BEEF-vdW predicts that Mg<sub>2</sub>HfZn<sub>6</sub> (space group P6/mmm) has a cell volume per atom of 17.3 Å^3/atom.

r²SCAN+rVV10+SOC gives TaF4 (space group I4/mmm) a cell volume per atom of 12.7 Å^3/atom.

LDA+U predicts that Nb<sub>4</sub>Co<sub>4</sub>Ga<sub>2</sub>BiSb (space group I-4) has a cell volume per atom of 15.8 Å^3/atom.

PBEsol predicts that Ca<sub>5</sub>NbO<sub>6</sub> (space group C2/m) has a cell volume per atom of 12.7 Å^3/atom.

HSE06 predicts that Ga<sub>2</sub>At<sub>3</sub> (space group I4<sub>1</sub>/amd) has a cell volume per atom of 37.7 Å^3/atom.

MACE-MPA-0 (machine-learned potential) predicts that lanthanum disulfide (LaS<sub>2</sub>) (space group Pma2) has a cell volume per atom of 23.0 Å^3/atom. As measured, LaS2 (Pnma) has a volume of 22.93 Å³/atom (diffraction).

r²SCAN+D3(BJ)-ATM+SOC gives HfW2O8 (space group P-3m1) (+1.6% biaxial strain in the (0001) plane) a cell volume per atom of 15.7 Å^3/atom.

LDA predicts that CaLa<sub>2</sub>Te<sub>3</sub> (space group P-3m1) has a cell volume per atom of 31.3 Å^3/atom.

r²SCAN+rVV10 gives LuIn<sub>3</sub>GaN<sub>5</sub> (space group R3m) a cell volume per atom of 14.8 Å^3/atom.

MS2 gives WC-type hafnium monosulfide (space group P-6m2) a cell volume per atom of 16.9 Å^3/atom.

PBEsol+D3(BJ) gives CsRb<sub>2</sub>KS<sub>2</sub> (space group P-4m2) (+1.2% uniaxial strain parallel to [100]) a cell volume per atom of 35.9 Å^3/atom.

HSE06 predicts that NaScO<sub>2</sub> (space group R3m) has a cell volume per atom of 12.0 Å^3/atom. Measurements on NaScO2 (R-3m) find a volume of 11.77 Å³/atom (diffraction).